planar-constrained hexagonal h-AlN with 8.33% of the cations replaced by Lu, zero external stress, random alloy modelled by one Al$_{44}$Lu$_{4}$N$_{48}$ SQS; r2SCAN+rVV10 (remark: not checked against measurements); lattice parameter a 3.341 Å; lattice parameter c 4.212 Å
rock salt GaN with Mg on 6.25% of the cation sites and compensating vacancies on 2.08% of the N sites, stress-free, one quasi-random Ga45Mg3N47 cell; DFT-LDA (remark: not checked against measurements); lattice parameter a 4.194 Å
rock-salt TaC in Fm-3m; r2SCAN meta-GGA; lattice parameter a 4.462 Å; vs measured: a = 4.445 Å (X-ray diffraction)
Y-substituted GaN in the rocksalt structure (Y cation-site fraction 25%), zero external stress, random alloy modelled by one Ga$_{36}$Y$_{12}$N$_{48}$ SQS; r2SCAN+rVV10 (remark: not checked against measurements); lattice parameter a 4.466 Å